Calculated properties

PBEsol on HSE06 bands + SOC predicts that InN (F-43m) (+2% [110] uniaxial strain) (remark: doubtful) has a direction-averaged hole drift mobility at room temperature of 149.6 cm²/Vs, a μ$_h$ along the stress axis at room temperature of 102.9 cm²/Vs and an average μ$_h$ normal to the stress axis at room temperature of 172.9 cm²/Vs. In experiments on unstrained InN (wurtzite, P63mc), the hole mobility is 30 cm²/(V s) (300 K).
PBEsol on HSE06 bands + SOC gives LiHfRhSi (F-43m) a direction-averaged hole drift mobility at room temperature of 62.03 cm²/Vs.
PBEsol on HSE06 bands + SOC gives BP (R-3m) (remark: doubtful) a direction-averaged hole drift mobility at room temperature of 2793 cm²/Vs, a hole mobility in the ab plane at room temperature of 947.4 cm²/Vs and a hole mobility along the c axis at room temperature of 6484 cm²/Vs. Measurements on BP (F-43m) find a hole mobility of 500 cm²/(V s) (1e+18 carriers per cm³, 295 K). Measurements on BP (sphalerite, low-temperature, F-43m) find a hole mobility of 70 cm²/(V s) (298 K). Measurements on BP (zincblende, F-43m) find a hole mobility of 500 cm²/(V s) (300 K, heavy holes).
PBEsol on HSE06 bands + SOC gives ordered In$_{0.25}$Ga$_{0.25}$Al$_{0.5}$P (P-42m) (+0.8% [001] uniaxial strain) a direction-averaged hole drift mobility at room temperature of 157.0 cm²/Vs, a μ$_h$ along the stress axis at room temperature of 143.6 cm²/Vs and an average μ$_h$ normal to the stress axis at room temperature of 163.7 cm²/Vs.
PBEsol on HSE06 bands + SOC predicts that ordered AlP$_{0.5}$As$_{0.5}$ (R3m) (remark: doubtful) has a direction-averaged hole drift mobility at room temperature of 233.1 cm²/Vs, a hole mobility in the ab plane at room temperature of 316.4 cm²/Vs, a hole mobility along the c axis at room temperature of 66.55 cm²/Vs, an average hole mobility in the strained plane at room temperature of 316.4 cm²/Vs and an out-of-plane hole mobility at room temperature (normal to the strain plane) of 66.55 cm²/Vs.
PBEsol on HSE06 bands + SOC gives YSc$_2$InN$_4$ (P4mm) (under biaxial strain of +0.75% in the (001) plane) a direction-averaged hole drift mobility at room temperature of 117.4 cm²/Vs and an average hole mobility in the strained plane at room temperature of 166.9 cm²/Vs.
PBEsol on HSE06 bands + SOC predicts that CdSiN$_2$ (I-42d) (remark: doubtful: the result may have an error that comes from the set-up or the analysis) has a direction-averaged hole drift mobility at room temperature of 33.30 cm²/Vs, a hole mobility in the ab plane at room temperature of 37.15 cm²/Vs, a hole mobility along the c axis at room temperature of 25.60 cm²/Vs, an average hole mobility in the strained plane at room temperature of 37.15 cm²/Vs and an out-of-plane hole mobility at room temperature (normal to the strain plane) of 25.60 cm²/Vs.
PBEsol on HSE06 bands + SOC predicts that Y$_2$CS (R3m) (remark: doubtful) has a direction-averaged hole drift mobility at room temperature of 66.51 cm²/Vs, a hole mobility in the ab plane at room temperature of 78.74 cm²/Vs, a hole mobility along the c axis at room temperature of 42.06 cm²/Vs, an average hole mobility in the strained plane at room temperature of 60.40 cm²/Vs and an out-of-plane hole mobility at room temperature (normal to the strain plane) of 78.74 cm²/Vs.
PBEsol on HSE06 bands + SOC predicts that B$_2$AsSb (R3m) (under biaxial strain of +0.8% in the (0001) plane) (remark: doubtful) has a direction-averaged hole drift mobility at room temperature of 3362 cm²/Vs and an out-of-plane hole mobility at room temperature (normal to the strain plane) of 1359 cm²/Vs.
PBEsol on HSE06 bands + SOC predicts that ordered Sn$_{0.25}$Si$_{0.75}$ (R3m) (under biaxial strain of -0.8% in the (0001) plane) (remark: doubtful: the k-mesh, or the interpolation on it, may be too coarse) has a direction-averaged hole drift mobility at room temperature of 2954 cm²/Vs, an average hole mobility in the strained plane at room temperature of 4032 cm²/Vs and an out-of-plane hole mobility at room temperature (normal to the strain plane) of 799.0 cm²/Vs.
PBEsol on HSE06 bands + SOC predicts that TiSiC$_2$ (R3m) (-1% [0001] uniaxial strain) has a direction-averaged hole drift mobility at room temperature of 59.02 cm²/Vs, a μ$_h$ along the stress axis at room temperature of 96.09 cm²/Vs and an average μ$_h$ normal to the stress axis at room temperature of 40.48 cm²/Vs.
PBEsol on HSE06 bands + SOC predicts that Si3GeSn2 (I-4m2) has a direction-averaged hole drift mobility at room temperature of 2110 cm²/Vs, a hole mobility in the ab plane at room temperature of 2198 cm²/Vs, a hole mobility along the c axis at room temperature of 1933 cm²/Vs, an average hole mobility in the strained plane at room temperature of 2198 cm²/Vs and an out-of-plane hole mobility at room temperature (normal to the strain plane) of 1933 cm²/Vs.
PBEsol on HSE06 bands + SOC gives marcasite-type RuTe2 (Pnnm) a direction-averaged hole drift mobility at room temperature of 329.7 cm²/Vs.
PBEsol on HSE06 bands + SOC predicts that SiC (Imm2) (at 4 GPa) (remark: doubtful) has a direction-averaged hole drift mobility at room temperature of 789.3 cm²/Vs. As measured, SiC (phase not stated) at ambient pressure has a hole mobility of 120 cm²/(V s).
PBEsol on HSE06 bands + SOC predicts that w-BAs (-4.5% [0001] uniaxial strain) (remark: doubtful) has a direction-averaged hole drift mobility at room temperature of 4289 cm²/Vs, a μ$_h$ along the stress axis at room temperature of 2999 cm²/Vs and an average μ$_h$ normal to the stress axis at room temperature of 4934 cm²/Vs.
PBEsol on HSE06 bands + SOC gives LiZrIrPb (F-43m) a direction-averaged hole drift mobility at room temperature of 99.19 cm²/Vs.
PBEsol on HSE06 bands + SOC gives chalcopyrite ZnSiP$_2$ (under biaxial strain of +1% in the (001) plane) (remark: doubtful) a direction-averaged hole drift mobility at room temperature of 509.9 cm²/Vs, an average hole mobility in the strained plane at room temperature of 441.6 cm²/Vs and an out-of-plane hole mobility at room temperature (normal to the strain plane) of 646.4 cm²/Vs. In experiments on unstrained ZnSiP2 (I-42d), the hole mobility is 25 cm²/(V s) (295 K).
PBEsol on HSE06 bands + SOC predicts that SiP (R-3m) (under biaxial strain of -1% in the (0001) plane) (remark: doubtful) has a direction-averaged hole drift mobility at room temperature of 301.6 cm²/Vs, an average hole mobility in the strained plane at room temperature of 109.1 cm²/Vs and an out-of-plane hole mobility at room temperature (normal to the strain plane) of 686.7 cm²/Vs.
PBEsol on HSE06 bands + SOC predicts that AlInP2 (Pmn21) has a direction-averaged hole drift mobility at room temperature of 196.1 cm²/Vs.
PBEsol on HSE06 bands + SOC gives ordered In$_{0.25}$Ga$_{0.75}$N (Pmm2) (remark: doubtful) a direction-averaged hole drift mobility at room temperature of 73.20 cm²/Vs.
PBEsol on HSE06 bands + SOC gives ordered AlP$_{0.5}$Sb$_{0.5}$ (R3m) (2 GPa) (remark: doubtful: the k-mesh, or the interpolation on it, may be too coarse) a direction-averaged hole drift mobility at room temperature of 697.0 cm²/Vs, a hole mobility in the ab plane at room temperature of 974.8 cm²/Vs and a hole mobility along the c axis at room temperature of 141.4 cm²/Vs.
PBEsol on HSE06 bands + SOC gives BSe (R-3m) (under biaxial strain of +1% in the (0001) plane) (remark: doubtful) a direction-averaged hole drift mobility at room temperature of 347.4 cm²/Vs and an out-of-plane hole mobility at room temperature (normal to the strain plane) of 586.5 cm²/Vs.
PBEsol on HSE06 bands + SOC predicts that NaMgSb (P4/nmm) has a direction-averaged hole drift mobility at room temperature of 69.35 cm²/Vs, a hole mobility in the ab plane at room temperature of 88.20 cm²/Vs and a hole mobility along the c axis at room temperature of 31.65 cm²/Vs.
PBEsol on HSE06 bands + SOC gives ordered Ga$_{0.5}$Al$_{0.5}$Te$_{0.5}$S$_{0.5}$ (P3m1) (under biaxial strain of -1.6% in the (0001) plane) (remark: doubtful) a direction-averaged hole drift mobility at room temperature of 207.3 cm²/Vs, an average hole mobility in the strained plane at room temperature of 310.7 cm²/Vs and an out-of-plane hole mobility at room temperature (normal to the strain plane) of 0.355 cm²/Vs.
PBEsol on HSE06 bands + SOC gives Ga$_2$BP$_3$ (P3m1) (+2.4% [0001] uniaxial strain) a direction-averaged hole drift mobility at room temperature of 446.8 cm²/Vs, a μ$_h$ along the stress axis at room temperature of 192.9 cm²/Vs and an average μ$_h$ normal to the stress axis at room temperature of 573.8 cm²/Vs.
PBEsol on HSE06 bands + SOC gives TiSi$_2$C$_3$ (P3m1) (10 GPa) a direction-averaged hole drift mobility at room temperature of 133.8 cm²/Vs and a hole mobility along the c axis at room temperature of 114.2 cm²/Vs.
PBEsol on HSE06 bands + SOC predicts that ordered YSc$_{0.5}$In$_{0.5}$N$_2$ (P4mm) has a direction-averaged hole drift mobility at room temperature of 105.3 cm²/Vs, a hole mobility in the ab plane at room temperature of 147.7 cm²/Vs and an average hole mobility in the strained plane at room temperature of 147.7 cm²/Vs.
PBEsol on HSE06 bands + SOC predicts that ordered Ga$_{0.75}$Al$_{0.25}$N (I-42m) (remark: doubtful) has a direction-averaged hole drift mobility at room temperature of 59.15 cm²/Vs, a hole mobility in the ab plane at room temperature of 59.49 cm²/Vs, a hole mobility along the c axis at room temperature of 58.48 cm²/Vs, a μ$_h$ along the stress axis at room temperature of 58.48 cm²/Vs and an average μ$_h$ normal to the stress axis at room temperature of 59.49 cm²/Vs.
PBEsol on HSE06 bands + SOC predicts that GaAl$_2$BP$_4$ (Pmm2) (1.5 GPa) has a direction-averaged hole drift mobility at room temperature of 336.6 cm²/Vs.
PBEsol on HSE06 bands + SOC gives Ga$_3$P$_2$As (I-4m2) (under biaxial strain of -1% in the (001) plane) a direction-averaged hole drift mobility at room temperature of 503.1 cm²/Vs, an average hole mobility in the strained plane at room temperature of 557.6 cm²/Vs and an out-of-plane hole mobility at room temperature (normal to the strain plane) of 394.0 cm²/Vs.
PBEsol on HSE06 bands + SOC gives LiIrS$_2$ (P-3m1) a direction-averaged hole drift mobility at room temperature of 39.70 cm²/Vs, a hole mobility in the ab plane at room temperature of 46.85 cm²/Vs and a hole mobility along the c axis at room temperature of 25.41 cm²/Vs.
PBEsol on HSE06 bands + SOC predicts that GeSi5 (P3m1) (-1.5% biaxial strain in the (0001) plane) has a direction-averaged hole drift mobility at room temperature of 1705 cm²/Vs, an average hole mobility in the strained plane at room temperature of 2281 cm²/Vs and an out-of-plane hole mobility at room temperature (normal to the strain plane) of 552.9 cm²/Vs.